UNi5 (F-43m): theory against experiment

Density
- calculated, PBEsol: 11.92 g/cm³
- calculated, r2SCAN: 11.71 g/cm³
- experiment: 11.31 g/cm³ (face-centered cubic)
- experiment: 11.3 g/cm³

Lattice constant a
- calculated, PBEsol: 6.666 Å
- calculated, r2SCAN: 6.696 Å
- experiment: 6.796 Å (single crystal, single-crystal diffraction)
- experiment: 6.783 Å (PdBe5 type)
- experiment: 6.78 Å (UNi5 type (AuBe5 type), cubic, X-ray diffraction)

Formation energy
- calculated, r2SCAN: -0.212 eV/atom
- calculated, PBEsol: -0.259 eV/atom
- calculated, rVV10: -0.309 eV/atom
- calculated, MACE-MPA-0 (machine-learned potential): -0.249 eV/atom
- experiment: -237.2 kJ/mol, or -0.4098 eV/atom (formation enthalpy, 295 K, solution calorimetry in liquid aluminium)